DFT results

According to MACE-MPA-0 (machine-learned potential), HfZr2MoC2N2 [Cm, monoclinic] ((1+1) SL) has a V/N of 12.2 Å³/atom.
At the DFT-PBE level, Sc2In2AlGaN6 [Cm, monoclinic] ((1+1) SL) shows a V/N of 13.8 Å³/atom.
At the BLYP level, ordered ZnAl0.5In0.5PS [R3m, rhombohedral] ((2+2) SL) shows a V/N of 23.5 Å³/atom.
According to DFT-PBEsol, ordered Al0.5Ga0.5P0.5As0.25Sb0.25 [C2, monoclinic] ((1+1) SL) has a V/N of 22.8 Å³/atom.
According to PET-OMAD-S+D3(BJ) (machine-learned potential), Mo2TeSSe2 [R3m] (1 + 1 superlattice) has a V/N of 18.9 Å³/atom.
According to PET-MAD-S 1.6 (machine-learned potential), Cs2CdPbF6 [Fm-3m, cubic] ((1+1) SL) has a V/N of 20.0 Å³/atom.
At the PET-OMAD-S (machine-learned potential) level, NbPbS2 [P63/mmc, hexagonal] shows a V/N of 21.3 Å³/atom.
According to revPBE, NbWRe2P4 [Pmm2, orthorhombic] ((2+2) SL) has a V/N of 14.9 Å³/atom.
At the PET-MAD-S 1.6 (machine-learned potential) level, ordered In0.5Al0.25Ga0.25P0.25As0.75 [R3m, rhombohedral] ((2+2) SL) shows a V/N of 24.9 Å³/atom.
According to PET-OMat-S (machine-learned potential), Ga3P2As [P-4m2, tetragonal] has a V/N of 21.8 Å³/atom.
At the PET-OMAD-S+D3(BJ) (machine-learned potential) level, ordered Mo0.5W0.5SSe [P-6m2, hexagonal] ((1+1) SL) shows a V/N of 17.5 Å³/atom.
According to revPBE, ordered Ga0.5Al0.5P [P-4m2, tetragonal] has a V/N of 21.2 Å³/atom.
According to DFT-PBEsol, AlZnFe2Co4 [P4/mmm] (2 + 2 superlattice) has a V/N of 11.1 Å³/atom.
In experiments on LiTaO3 (R3c), the volume is 10.56 Å³/atom (diffraction). According to DFT-PBEsol, ferroelectric LiTaO3 has a V/N of 10.4 Å³/atom.
According to GFN1-xTB (tight binding), 3R-MoSe2 [R3m] (remark: doubtful: it relaxed to a cell whose proportions differ from the given one's by over 8%) has a V/N of 20.2 Å³/atom.
When GaAs (F-43m) is measured, the volume is 22.59 Å³/atom (diffraction). At the DFT-PBE level, ZB GaAs shows a V/N of 23.7 Å³/atom.
At the DFT-PBE level, TaNbCN [Pma2, orthorhombic] ((2+2) SL) shows a V/N of 11.0 Å³/atom.
At the DFT-PBE level, CdSeO4 [Cmcm, orthorhombic] shows a V/N of 15.3 Å³/atom.
At the DFT-PBEsol level, MnPtTeSe [Pma2, orthorhombic] ((2+2) SL) shows a V/N of 19.2 Å³/atom.
At the PET-MAD-S 1.6 (machine-learned potential) level, Y3Ge2F [P-4m2] shows a V/N of 23.8 Å³/atom.
According to PET-OMat-S (machine-learned potential), FeNiB2 [Pmc21, orthorhombic] has a V/N of 7.9 Å³/atom.
According to Stillinger-Weber (force field), CdHgS2 [P3m1] has a V/N of 25.0 Å³/atom.
At the DFT (LDA) level, ordered Sn0.5Ge0.5SSe0.75Te0.25 [P3m1, trigonal] ((4+4) SL) shows a V/N of 22.0 Å³/atom.
According to DFT-r2SCAN, ordered Si0.5Ge0.5 [I-4m2, tetragonal] ((3+3) SL) has a V/N of 21.4 Å³/atom.